Formula	Symmetry	Case	expt.	Functional	Remark	Theoretical band gap E$_g$ [eV]
Mg1 O3 Sn1	I4/mcm	-	Mg1 O3 Sn1 (phase not stated): optical gap 3.38 eV (film, direct allowed, spray-deposited from 1:1 Mg:Sn solution, annealed at 500 C, Tauc plot)	rVV10	-	1.25
Al5 Ga1 N6	P3m1	-	-	hybrid DFT (HSE06)	-	4.85
ordered Sn$_{0.2}$Ge$_{0.1}$Si$_{0.7}$	Imm2	+4.5% shear strain between [001] and [100]	-	DFT (r2SCAN)	doubtful: the gap is so narrow that the bands may be crossed or inverted	0.11
Cd1 O2 Sn1	P4mm	-	-	HSE06@PBE	-	1.12
CuAu-ordered AlGaN2	P-4m2	-	-	GW (G0W0@PBE)	-	4.07
Mg1 S2 Sn1	P4/nmm	-	-	DFT (r2SCAN)	-	0.74
Hf3 N6 Ta1 Ti2	C2/m	-4.5% biaxial strain in the (001) plane	-	DFT (LDA)	-	0.00
Ge1 O4 Ti1	F$\bar{4}$3m	-3% biaxial strain in the (001) plane	-	DFT (PBE)	-	4.23
Tl3AsSe3	R3m	-	band gap 1.3 eV	HSE06@PBE	-	1.22
ordered Ge$_{0.5}$Si$_2$Sn$_{0.5}$C$_2$	P3m1	+2% biaxial strain in the (10-10) plane	-	DFT (LDA)	-	0.00
Na2PdC2	P-3m1	-	smallest direct gap 2.09 eV (powder, diffuse reflectance)	DFT (PBE)	doubtful: the cell isn't fully relaxed	0.80
cubic Ba$_2$BiTaO$_6$	-	-	Ba2BiTaO6 (R-3): band gap 3.2 eV (film, 40 nm, optical absorption)	HSE06@PBE	-	3.78
C1 Ge7 Si8	Amm2	-1% uniaxial strain along [100]	-	DFT (r2SCAN)	-	0.00
HfTi3O8	Cm	+3.6% biaxial strain in the (001) plane, other dimensions held	-	hybrid DFT (HSE06)	-	3.51
C6 Hf5 Zr1	C2/m	on the lattice of ZrTa5C6	-	DFT (r2SCAN)	-	0.00
ordered CsPbBr$_{2.5}$I$_{0.5}$	Cmmm	+1.6% biaxial strain in the (010) plane	-	DFT (r2SCAN)	-	1.97